Simulation summary

Formula & Symmetry & System & Functional & Remark & Result & experimental value \\
\hline
TmFeAl & Amm2 & - & PBE & - & formation energy -0.3 eV per atom & - \\
CaZn2Ga2 & P4/nmm & - & PET-OMAD-S (machine-learned potential) & - & C44 38.80 GPa & - \\
GeCO4 & Cc & - & LAK & - & m_e* 0.58 m_0 & - \\
IrPt3GeSi3 & Pm & - & SevenNet-0 (machine-learned potential) & - & arithmetic mean of the Voigt and Reuss shear moduli 26.73 GPa; VRH Young's modulus 75.77 GPa; ν_H 0.417; isotropic aggregate V_P 3.891 km s⁻¹; shear sound speed (polycrystalline) 1.465 km s⁻¹; Debye temperature from elastic constants 198.2 K & - \\
ordered Sn0.125Ge0.875 & Pmm2 & - & PBEsol & doubtful & density of states within about 0.2 eV of the Fermi energy 0.036 states/eV per atom & - \\
Fe2Co3Pt & Cmmm & -1% uniaxial strain along [001] & PBEsol & - & longest Pt–X distance (X = first-shell neighbor) 2.868 Å; average transverse strain 0.390 % & - \\
RuVO4 & Cmmm & - & PBE & - & formation energy -1.7 eV per atom & - \\
Ga5AlP6 & P3m1 & +1% uniaxial strain along [1-100] & MACE-MPA-0 (machine-learned potential) & - & volume per atom 21 Å^3/atom & - \\
MgB2H8 & P42nm & - & r2SCAN & - & lattice parameter a 5.770 Å; c-axis length 5.586 Å; density 0.964 g/cm³; average nearest-neighbor distance 1.288 Å; shortest bond length from B to its first coordination sphere 1.205 Å; longest B–X distance (X = first-shell neighbor) 1.220 Å & a = 5.44, c = 6.15 Å (synchrotron powder X-ray diffraction), density = 0.987 g/cm³ (δ) \\
ScBiO2Te & I4mm & - & PET-OMAD-S (machine-learned potential) & - & minimum optical phonon frequency ω_min at the Γ point (imaginary modes negative) 78.15 cm-1 & - \\
CaTiB4C4 & P4/m & -3% biaxial strain in the (001) plane & PET-OMat-S (machine-learned potential) & - & volume per atom 9 Å^3/atom & - \\
ordered Ge0.5Si0.5O2 & P312 & - & PBEsol & - & formation energy -2.3 eV per atom & - \\